DFT results

PBE+D3(BJ) gives triclinic Sb4SeTe5 [P1] (-1% (010) biaxial strain) (remark: doubtful: it relaxed to a cell whose proportions differ from the given one's by over 8%) a volume per atom of 30.3 Å^3/atom.

MACE-MPA-0 (machine-learned potential) gives trigonal YAl4BN6 [P3m1] a volume per atom of 11.2 Å^3/atom.

DFT-PBE predicts that rhombohedral BaCdF2Cl2 [R-3m] has a volume per atom of 23.6 Å^3/atom.

DFT-PBEsol predicts that trigonal HfZr3N4 [P-3m1] has a volume per atom of 11.7 Å^3/atom.

DFT-PBEsol predicts that face-centered cubic palladium has a volume per atom of 14.5 Å^3/atom. As measured, it has a volume of 14.71 Å³/atom (diffraction).

DFT-PBE predicts that InAl3Sb4 [Amm2] has a volume per atom of 31.7 Å^3/atom.

PET-MAD-S 1.6 (machine-learned potential) gives orthorhombic Hf3WO8 [Cmmm] a volume per atom of 12.3 Å^3/atom.

DFT-PBE predicts that tetragonal LaZnSbS [P4/nmm] has a volume per atom of 25.7 Å^3/atom.

DFT-PBE gives monoclinic MgHfSi2O7 [C2] a volume per atom of 11.8 Å^3/atom.

SevenNet-0 (machine-learned potential) gives cubic SrCaTi2O6 [Fm-3m] a volume per atom of 12.0 Å^3/atom.

DFT-PBE predicts that rhombohedral IrCo3Si4 [R3] has a volume per atom of 11.6 Å^3/atom.

PET-OMat-S (machine-learned potential) predicts that trigonal Ba3SeTe2 [P3m1] (P3m1 configuration, 12% heteroatomic pairs) has a volume per atom of 42.2 Å^3/atom.

DFT-PBE gives orthorhombic Cr4Nb2Si5 [Ibam] a volume per atom of 13.1 Å^3/atom.

DFT-PBEsol predicts that monoclinic InAlO3 [Cm] (+0.8% (010) biaxial strain) has a volume per atom of 11.2 Å^3/atom.

PET-OMat-S (machine-learned potential) predicts that CoCuInSb [Pmn21] (+1.2% biaxial strain in the (001) plane) has a volume per atom of 18.3 Å^3/atom.

Stillinger-Weber (force field) gives 15R-zinc sulphide a volume per atom of 19.7 Å^3/atom. As measured, it has a volume of 19.85 Å³/atom (15-layer polytype, diffraction).